compound & space group & system & experiment & theory & remark & result \\
\hline
MnN4H8Cl2 & C2/m & - & - & r²SCAN & - & maximum local spin moment 4.444 μ_B \\
ilmenite-type ZnTiO$_{3}$ & - & - & - & r²SCAN & - & cell volume per atom 10.4 Å³/atom \\
CaMg2Al2N4 & Cm & - & - & r2SCAN+D4 & - & low-frequency dielectric constant 14.8 \\
NbW6Mo & P4/mmm & neutral W vacancy (site 2 of 3), 32-atom cell & - & r²SCAN & - & average nearest-neighbor outward relaxation at the defect site -0.008 Å; maximum host-atom displacement 0.032 Å \\
tetragonal HfPt$_{9}$Zn$_{2}$ & P4/mmm, tetragonal & Au$_{Pt}$ (site 3 of 4), 1 in 18 & - & r2SCAN+rVV10 & - & DOS near E$_{F}$ (about ±0.4 eV) 0.613 states/eV per atom \\
orthorhombic Pd$_{4}$BiAs$_{3}$ (010) & Imm2, orthorhombic & 12.0 Å film & - & r²SCAN & - & DOS near E$_{F}$ (about ±0.2 eV) 0.511 states/eV per atom \\
orthorhombic BeGePAs & I2$_{1}$2$_{1}$2$_{1}$, orthorhombic & Bi$_{P}$, 1 in 16 & - & PBEsol & - & ΔE$_{sub}$ 1.52 eV \\
KNbO3 & P4mm & S substituting for O (next to 2 Nb), 1 in 24 & - & PBEsol & - & calculated width of the largest electronic gap close to E$_{F}$ 0.943 eV; calculated energy separation between the highest filled and lowest empty states 0.943 eV \\
tetragonal Tl$_{4}$InBr$_{5}$ & I4/m, tetragonal & - & - & vdW-DF2 & - & m$_{e}$* 0.33 mₑ \\
monoclinic Sr$_{4}$NbSb$_{3}$O$_{14}$ & Cm, monoclinic & - & - & r²SCAN & - & calculated band gap 1.40 eV \\
orthorhombic MgZn$_{3}$Sn$_{2}$O$_{8}$ & Imm2, orthorhombic & V$_{Zn}^{0}$ (6-fold site), 28-atom cell, from the pure elements & - & r²SCAN & - & E$_{f}$ 5.88 eV \\
CoCu3Ni & Cm & - & - & r²SCAN & - & formation energy per atom 0.09 eV per atom \\
monoclinic In$_{5}$NP$_{2}$As$_{2}$ & Cm, monoclinic & In$_{i}^{0}$, 30-atom cell, from the pure elements & - & HSE06 & doubtful: it includes the strain energy of another functional's geometry & E$_{f}$ 2.47 eV \\
triclinic Ba$_{4}$In$_{2}$Te$_{3}$Se$_{5}$ & P1, triclinic & - & - & PET-OMAD-S (machine-learned potential) & - & formation energy per atom -1.25 eV per atom \\
RuRhCo & I4mm & (110) surface, 9.3 Å film & - & r²SCAN & - & DOS near E$_{F}$ (about ±0.2 eV) 1.155 states/eV per atom; degree of spin polarisation around E$_{F}$ -4.15 %; maximum local spin moment 1.944 μ_B \\
orthorhombic Sc$_{8}$C$_{2}$BiPb$_{3}$ & Amm2, orthorhombic & - & - & HSE06 & - & DOS near E$_{F}$ (about ±0.4 eV) 0.420 states/eV per atom; mixing enthalpy with respect to I4/mmm Sc$_{4}$CPb$_{2}$ and I4/mmm Sc$_{4}$CBi$_{2}$ -5.046 meV atom⁻¹ \\
corundum-type V$_{2}$O$_{3}$ & R$\bar{3}$c, rhombohedral & W$_{V}$, 1 in 16 & - & rev-vdW-DF2 & - & DOS near E$_{F}$ (about ±0.4 eV) 0.708 states/eV per atom; degree of spin polarisation around E$_{F}$ 46.45 %; net spin magnetization integrated over the cell 19.62 μ_B; maximum local spin moment 1.555 μ_B \\
rhombohedral Ga$_{7}$Te$_{10}$ & R32, rhombohedral & - & formation enthalpy = -958 kJ/mol (relying on a tabulated enthalpy of Ga₂Te₃, at 298 K, by the electromotive force method) & LDA & doubtful: it includes the strain energy of another functional's geometry & formation energy per atom -0.26 eV per atom \\
TiW2Mn & F-43m & Mo substituting for Mn, 1 in 8 & - & PET-OMat-S (machine-learned potential) & - & ΔE$_{sub}$ 0.17 eV \\
Cs2MnCl6 & Fm-3m & - & - & HSE06 & - & calculated width of the largest electronic gap close to E$_{F}$ 2.186 eV; calculated energy separation between the highest filled and lowest empty states 2.186 eV; maximum local spin moment 3.252 μ_B \\
GaB2P3 & Cm & S substituting for P (site 2 of 6), 1 in 12 & - & HSE06 & doubtful: it includes the strain energy of another functional's geometry & ΔE$_{sub}$ 1.54 eV \\
SrNi4P2 & Cmmm & - & - & PET-OMat-S (machine-learned potential) & - & cell volume per atom 15.1 Å³/atom \\
orthorhombic MoPd$_{2}$Ge$_{3}$ (110) & Pmc2$_{1}$, orthorhombic & 10.0 Å film & - & HSE06 & - & work function 4.65 eV \\
monoclinic CrIrNi (010) & P2$_{1}$/m, monoclinic & 8.3 Å film & - & PBEsol & - & work function 5.31 eV \\
monoclinic Rh$_{2}$CuAl$_{8}$ & C2/m, monoclinic & Si$_{Al}$ (13-fold site), 1 in 24 & - & HSE06 & doubtful: it includes the strain energy of another functional's geometry & ΔE$_{sub}$ 0.29 eV \\
orthorhombic Al$_{3}$Sb$_{2}$As & Cmcm, orthorhombic & - & - & PBEsol & - & formation energy per atom -0.07 eV per atom \\
HfZr3N2 & Amm2 & - & - & MACE-MPA-0 (machine-learned potential) & - & lowest optical-branch frequency at the BZ center (negative for an imaginary mode) 31.40 cm^-1 \\
hexagonal Mg$_{4}$Zn$_{3}$ (0001) & P6$_{3}$/m, hexagonal & 11.5 Å film & - & optPBE-vdW & - & calculated band gap 0.00 eV \\
ilmenite-type SnTiO$_{3}$ & - & 2D sheet, 2 layers & - & rVV10 & - & calculated minimum direct band gap 1.945 eV \\
Cr7Ge & P4/mmm & middle pair & - & PBEsol+DMFT & - & maximum long-time d-shell magnetic moment in the paramagnetic phase 0.342 μ_B; largest equal-time local magnetic moment of any d shell 1.995 μ_B \\
Au2Cu8Ge & - & (100) film, about 13 Å thick (on the ordered crystal's own axes), with Pt for the outermost Au & - & PBEsol & - & DOS near E$_{F}$ (about ±0.2 eV) 0.362 states/eV per atom \\
monoclinic HgIn$_{2}$PbCl$_{4}$ (010) & C2/m, monoclinic & 4.3 Å film & - & PBEsol & - & surface energy 0.16 J/m^2 \\